Calculated properties

Within DFT-LDA, In3AsSb2 (space group Cm) (50% unlike-species pairs, P1 ordering) (remark: doubtful: it includes the strain energy of another functional's geometry) is found to have an energy relative to the Imm2 ordering of 4.957 meV atom⁻¹. Within rev-vdW-DF2, TaWS3Se (space group P3m1) is found to have a V/N of 19 Å3/atom. Within vdW-DF-C09, GeSi2N4 (space group P21/m) (under 15 GPa pressure) is found to have a harmonic average of the effective mass of holes over crystal directions of 1.041 m_0. Within DFT-LDA, Ga (space group I-43d) (-3% uniaxial strain along [110]) is found to have a density of states N(E) averaged over approximately EF ± 0.2 eV of 0.415 states/eV per atom. Within PW91, AuInSn (space group Cm) is found to have a calculated E_gap of 0.0 eV. SnSi4C3Ge2 (space group R3m) (under 1.5 GPa pressure) was studied in PET-OMat-S (machine-learned potential), where its V/N equals 15 Å3/atom. YLuSi2O7 (space group C2) was studied in PET-OMAD-S (machine-learned potential), where its V/N equals 13 Å3/atom. Within GGA-PBEsol, MgNiO2 (space group R-3m) (+2.4% biaxial strain in the (0001) plane) is found to have a max. atomic spin moment ms of 1.508 μB, an elastic strain energy of 10.66 meV atom⁻¹ and a ⟨σ∥⟩ (tension positive) of 7.892 GPa. Within r²SCAN, CsCuVN2 (space group P-4m2) (remark: doubtful) is found to have a max. atomic spin moment ms of 1.035 μB. Within optB88-vdW, SnO (space group F-43m) is found to have a V/N of 21 Å3/atom. As measured, SnO (P4/nmm) has a volume of 18.13 Å³/atom (296 K, diffraction). Within HSE06@PBE, CaF2 (space group Fm-3m) ((111) plane strained biaxially by +1%, remaining dimensions unchanged) is found to have a calculated E_gap of 9.7 eV. Measurements on unstrained CaF2 (Fm-3m) find a band gap of 12.0 eV (approximate value). Nowotny–Juza LiZnAs was studied in rSCAN (remark: without LO-TO splitting), where its highest Γ-point phonon frequency equals 333 cm^-1.